Calculated properties

Co2FeSi (Fm-3m)
functional: vdW-DF3-opt2
spin magnetic moment of Co: 1.33 μ_B
spin magnetic moment of Fe: 2.72 μ_B
measured: ordered moment 1.2 μB (L2_1 full Heusler, for Co, 300 K, XMCD at L2), ordered moment 2.6 μB (L2_1 full Heusler, for Fe, 300 K, XMCD at L2)

inverse spinel CoGa<sub>2</sub>O<sub>4</sub> (Imma, orthorhombic)
functional: PBE+D3
remark: D3 may have made this false
spin magnetic moment of Co: 2.45 μ_B

Sr<sub>2</sub>Co<sub>2</sub>O<sub>5</sub> (Ima2, orthorhombic)
functional: rVV10
spin magnetic moment of Co: 2.44 μ_B
spin magnetic moment of O: 0.33 μ_B
measured: ordered moment 3.12 μB (for Co, give or take 0.13, the larger of two, on the octahedral site, at 10 K, by neutron diffraction, on a powder)

Heusler Co<sub>2</sub>VGa
functional: LDA
spin magnetic moment of Co: 0.84 μ_B
spin magnetic moment of V: 0.26 μ_B

hcp Co
functional: optB88-vdW
spin magnetic moment of Co: 1.65 μ_B
measured: ordered moment 1.71 μB (powder, for Co)

B2 CoAl
functional: B3LYP
spin magnetic moment of Co: 1.02 μ_B

cubic CoO (Fm-3m, cubic)
functional: optB86b-vdW
spin magnetic moment of Co: 2.31 μ_B
measured: ordered moment 3.8 μB (NaCl type, for Co, extrapolated to 0 K)

cubic perovskite RbCoF<sub>3</sub>
functional: rVV10
spin magnetic moment of Co: 2.50 μ_B
measured: RbCoF3 (phase not stated): ordered moment 3 μB (for Co, 4.2 K)

Co2Si (Pnma)
functional: vdW-DF-cx
spin magnetic moment of Co: 0.31 μ_B

CdCl2-type CoCl<sub>2</sub> (R-3m, rhombohedral)
functional: revPBE+D3
remark: D3 may have made this false
spin magnetic moment of Co: 2.51 μ_B
measured: ordered moment 3 μB (for Co, neutron diffraction)

YCo3B2 (P6/mmm)
functional: rev-vdW-DF2
spin magnetic moment of Co: 0.00 μ_B

Co<sub>3</sub>Sn<sub>2</sub>S<sub>2</sub> (R-3m, rhombohedral)
functional: PBE0
spin magnetic moment of Co: 1.28 μ_B
measured: ordered moment 0.3 μB (rhombohedral shandite, for Co, earlier transport measurements as cited)

Co2MnGe (Fm-3m)
functional: B3LYP
spin magnetic moment of Co: 1.06 μ_B
spin magnetic moment of Mn: 3.49 μ_B
measured: ordered moment 0.75 μB (for Co, spin moment, neutron scattering), ordered moment 3.25 μB (for Mn, XMCD)

perovskite KCoF<sub>3</sub> (Pm-3m, cubic)
functional: r2SCAN+rVV10
spin magnetic moment of Co: 2.57 μ_B
measured: ordered moment 3.3 μB (perovskite, for Co)

Co<sub>2</sub>Al<sub>5</sub> (P6<sub>3</sub>/mmc, hexagonal)
functional: vdW-DF-cx
spin magnetic moment of Co: 0.00 μ_B

L21 Co<sub>2</sub>TiGa
functional: optB86b-vdW
spin magnetic moment of Co: 0.60 μ_B

Co<sub>3</sub>S<sub>4</sub> (Fd-3m, cubic)
functional: optB88-vdW
spin magnetic moment of Co: 0.60 μ_B

Co<sub>3</sub>Al<sub>2</sub>Si<sub>3</sub>O<sub>12</sub> garnet
functional: rev-vdW-DF2
spin magnetic moment of Co: 2.54 μ_B

Na<sub>7</sub>Co<sub>2</sub>O<sub>6</sub> (C2/c, monoclinic), at the r²SCAN equilibrium geometry
functional: r2SCAN with its own U and V
spin magnetic moment of Co: 2.75 μ_B

C15 TaCo2 (Fd-3m)
functional: r2SCAN+rVV10
spin magnetic moment of Co: 1.50 μ_B

α-CoI2 (P-3m1)
functional: revPBE+D3
remark: D3 may have made this false
spin magnetic moment of Co: 1.34 μ_B

L21 Co<sub>2</sub>FeGe
functional: PBE+D3
spin magnetic moment of Co: 1.38 μ_B
spin magnetic moment of Fe: 2.81 μ_B
measured: ordered moment 2.56 μB (for Fe, 5 K, powder neutron diffraction)

CoTiO3 (R-3)
functional: LAK
spin magnetic moment of Co: 2.58 μ_B
measured: ordered moment 3.08 μB (for Co, at 1.5 K, by neutron diffraction, on a powder)

Co<sub>4</sub>Nb<sub>2</sub>O<sub>9</sub> (P-3c1, trigonal)
functional: revPBE+D3
remark: D3 may have made this false
spin magnetic moment of Co: 2.42 μ_B
measured: ordered moment 2.32 μB (trigonal, for Co, neutron diffraction)